Calculated properties

SrPbFeTaO<sub>6</sub> (space group #216) | r²SCAN (remark: not the ground state) | largest spin moment on one atom 4.083 μB
AgPbBr<sub>3</sub> (space group #6), (001) in-plane biaxial strain of +2.4%, no out-of-plane cell relaxation | PBEsol | energy relative to the unstrained cell 5.741 meV/atom | mean in-plane stress, positive in tension 0.998 GPa
Rb3TlCl4 (space group I4/mmm), -1.5% biaxial strain in the (100) plane | r²SCAN | lowest optical phonon at the zone centre (negative if imaginary) 10.06 cm⁻¹ | mean electronic relative permittivity 2.693 | long-wavelength refractive index (mean over directions) 1.641
ordered MgS<sub>0.4</sub>Te<sub>0.6</sub> (space group #119) | r²SCAN | formation energy -1.3 eV/atom
fluorite CeO<sub>2</sub>, +2% (001) biaxial strain | r²SCAN | volume 14 Å³/atom; vs lab value: unstrained CeO2 (Fm-3m): volume = 13.19 Å³/atom (295 K, diffraction)
CdHfO<sub>3</sub> (space group #63) | LAK (remark: doubtful: it includes the strain energy of another functional's geometry) | formation energy -2.8 eV/atom
GaAl3N2Sb2 (space group P3m1) | PET-OMat-S (machine-learned potential) (remark: without LO-TO splitting) | highest zone-center phonon frequency 657 cm-1
Cd<sub>3</sub>HgSb<sub>4</sub>As<sub>4</sub> (space group #160), +4.5% (0001) biaxial strain | r2SCAN+D3(BJ)+SOC | calculated band gap 0.0 eV
CsCl-type RuSi (space group Pm-3m) | TM | volume 12 Å³/atom
In<sub>2</sub>SnSTe<sub>2</sub> (space group #156) | SOGGA11 | formation energy -0.4 eV/atom
Mg<sub>3</sub>V<sub>2</sub>O<sub>8</sub> (space group #64), +0.5% (100) biaxial strain | DSH | calculated smallest direct gap 6.817 eV; vs lab value: unstrained Mg3V2O8 (Cmce): optical gap = 3.85 eV (fundamental absorption boundary, optical absorption)
B<sub>5</sub>N<sub>4</sub>As (space group #44) | PET-OMat-S (machine-learned potential) | formation energy -0.6 eV/atom
La<sub>2</sub>CdCuSi<sub>2</sub> (space group #187) | PBEsol | elastic constant C33 80.01 GPa | elastic constant C44 41.95 GPa | Drude plasma energy (mean over directions) 2.549 eV | Drude plasma energy (in the basal plane) 2.737 eV | resistivity times mean free path, ρλ (mean over directions) 18.87 10⁻¹⁶ Ω m² | resistivity times mean free path, ρλ (in the basal plane) 18.01 10⁻¹⁶ Ω m²
Ni<sub>3</sub>Cu<sub>2</sub>Ge (space group #65) | r²SCAN | volume 11 Å³/atom
NbCo5 (space group F-43m), at 6 GPa | HSE06 | volume 12 Å³/atom
Mg2CuAlSe4 (space group I-42m), -1.5% biaxial strain in the (100) plane | PET-OMAD-S (machine-learned potential) | lowest optical phonon at the zone centre (negative if imaginary) 60.87 cm⁻¹
Ta2O5 (space group Cmmm), +4.5% shear strain between [001] and [100] | r2SCAN+D3(BJ) | lowest optical phonon at the zone centre (negative if imaginary) -32.06 cm⁻¹ | mean electronic relative permittivity 4.890 | long-wavelength refractive index (mean over directions) 2.211; vs lab value: unstrained Ta2O5 (phase not stated): electronic permittivity = 4.84 (refractive index squared), refractive index = 2.24 (single crystal, at 514.5 nm)
CsRbLi4As2 (space group Pmm2) | r²SCAN | mean electron effective mass 0.26 m_e
ordered Zr<sub>0.5</sub>Ti<sub>0.5</sub>Se<sub>2</sub> (space group #10), -1% axial strain in the [010] direction | optB88-vdW | density of states within about 0.2 eV of the Fermi level 0.210 states/eV per atom
ZrCuGe (space group #129) | BLYP (remark: doubtful: it includes the strain energy of another functional's geometry) | formation energy -0.4 eV/atom
TiAgGa (space group #38) | MS-B86bl | density of states within about 0.4 eV of the Fermi level 0.700 states/eV per atom
MoPd (space group #51) | PBEsol | volume 15 Å³/atom
RuB (space group #194) | PET-OMat-S (machine-learned potential) | volume 10 Å³/atom
AgInTe2 (space group C2/m) | LDA | density of states within about 0.4 eV of the Fermi level 0.490 states/eV per atom
Ga2TeSe (space group R3m) | PBEsol+D3 (remark: doubtful: the gap is so narrow that the bands may be inverted) | hole mass (harmonic mean over directions) 0.101 m_e
Ba<sub>2</sub>SrPbTe<sub>4</sub> (space group #10) | PET-MAD-S 1.6 (machine-learned potential) | formation energy -1.7 eV/atom
Mg4TaNbN6 (space group Cm), +2.4% biaxial strain in the (100) plane | PET-OMAD-S (machine-learned potential) | volume 13 Å³/atom
CdRhNiHg (space group #216), in the unit cell of CdRhNiIn | r²SCAN (remark: without LO-TO splitting) | highest zone-center phonon frequency 188 cm-1
CrB-type YGe, -3.6% [100] uniaxial strain, lateral dimensions fixed | r²SCAN (remark: without LO-TO splitting) | highest zone-center phonon frequency 222 cm-1
ZnRhF<sub>6</sub> (space group #148), +2.4% (0001) biaxial strain | r²SCAN (remark: without LO-TO splitting) | highest zone-center phonon frequency 613 cm-1
SrMg<sub>2</sub>H<sub>6</sub> (space group #123), at 12 GPa | HSE06 | calculated band gap 3.7 eV
HfIr<sub>2</sub>Cu (space group #139) | PBEsol | lowest optical phonon at the zone centre (negative if imaginary) 120.9 cm⁻¹ | resistivity from phonons at 300 K (in the basal plane) 22.61 μΩ cm | resistivity from phonons at 300 K (along c) 26.75 μΩ cm | electron-phonon coupling constant λ 0.582 | electrons' mean free path at 300 K 4.679 nm